First-principles data

compound, symmetry, case, method, average volume per atom [Å^3/atom], experiment
Sn3GeTeS3, Pmn21, -, r2SCAN, 26.7, -
RbAuH2, R-3m, -, r2SCAN, 24.9, -
SrLuTcH6, R3m, -, r2SCAN, 11.2, -
TiF2 (titanium difluoride), P-3m1, spin polarization neglected, r2SCAN+rVV10, 11.2, TiF2 (Fm-3m): volume = 11.42 Å³/atom (diffraction)
Zn2SnGeAs4, I-4, -, r2SCAN, 23.9, -
Ra2Ca2Hg, Immm, -, r2SCAN+rVV10, 46.2, -
NaInZrBr6, R3, -, vdW-DF-cx, 31.6, -
CsClF, Pbam, -, r2SCAN+rVV10, 35.5, -
Zr3Cd, Pm-3m, -, r2SCAN, 22.1, -
Hf2S (dihafnium sulfide), P6_3/mmc, -, r2SCAN, 19.4, -
RbScBrCl2, Cmcm, -, PBE, 30.3, -
LiBF4 (lithium fluoroborate), P3_121, -, r2SCAN, 12.2, "volume = 12.67 Å³/atom (200 K, diffraction)"
Nb2Cd, Fmmm, -, PBE, 19.0, -
NdTc4Si2, Cmmm, -, r2SCAN, 16.8, -
ScTeCl, Cmcm, -, vdW-DF3-opt2, 27.2, -
BaIn4, I4/mmm, -, r2SCAN, 30.3, -
CaNbN2, R-3m, -, r2SCAN, 12.1, -
Rb2GaBrF4, P4/mmm, -, r2SCAN+rVV10, 19.1, -
12R-PbI2, R-3m, -, r2SCAN+rVV10, 42.4, volume = 41.84 Å³/atom (diffraction)
VMoS3, P21/m, -, r2SCAN, 16.8, -
tetragonal BaNi2As2, I4/mmm, -, r2SCAN, 20.1, -
Rb2NiBr6, I4/mmm, -, r2SCAN+rVV10, 29.2, -
S3O8, Cm, -, r2SCAN+rVV10, 15.0, -
SrCaAuSb, F-43m, -, r2SCAN, 28.5, -